compound; space group; system; theory; remark; result; experimental value
tetragonal rutile stannic oxide; -; -; rigid-ion Morse (force field); -; energy relative to the C2/c structure -400.2 meV/atom; -
ordered Cd0.8Hg0.2Te; Imm2; +1% uniaxial strain along [100]; DFT (PBEsol); doubtful: the gap is so narrow that the bands may be inverted; hole mass (harmonic mean over directions) 0.080 m_e; -
fcc cobalt metal; -; spins ferromagnetic; DFT (PBE); -; "density of states within about 0.4 eV of the Fermi level 1.137 states/eV per atom; spin polarisation near the Fermi level -66.25 %; largest spin moment on one atom 1.696 μB"; Co (cubic close-packed (fcc), nanocrystalline, Fm-3m): ordered moment = 1.8 μB (film, 21.6 nm, for Co, 300 K, SQUID magnetometry)
ordered CoAuIn1.5Al1.5; Pm; -; MACE-MPA-0 (machine-learned potential); -; bulk modulus 103 GPa; -
ordered Mg0.4Cd0.2Zn0.4O; R3m; -; DFT-LDA; -; mean electron effective mass 0.21 m_e; -
titanium mononitride; -; at 3 GPa; PET-OMat-S (machine-learned potential); without LO-TO splitting; highest zone-center phonon frequency 498 cm-1; -
Fe2OF3; Cmcm; -; LDA+U; not the ground state; net magnetic moment 1.5 μB/atom; -
ZnCdGeSiO6; R3; +3% uniaxial strain along [0001], other dimensions held; r2SCAN meta-GGA; -; "mean distance to the nearest neighbour 1.865 Å; shortest distance from Ge to its first shell of neighbours 1.852 Å; longest distance from Ge to its first shell of neighbours 1.967 Å"; -
holmium monobismuthide; Fm-3m; +1.5% shear strain between [110] and [001]; DFT (PBEsol); -; net magnetic moment 1.9 μB/atom; -
tantalum(IV) selenide; -; 2D slab, +1.5% uniaxial strain along a shortest lattice vector, other dimensions held; r2SCAN meta-GGA; -; "density of states within about 0.2 eV of the Fermi level 0.777 states/eV per atom; energy relative to the unstrained cell 2.547 meV/atom; uniaxial stress, positive in tension 1.529 N/m"; -
PtZrSi; F-43m; on the lattice of TiPtSi; r2SCAN meta-GGA; -; bulk modulus 271 GPa; -
ordered Ga0.5Al0.5P; P3m1; -; DFT-LDA; -; lowest optical phonon at the zone centre (negative if imaginary) 86.71 cm⁻¹; -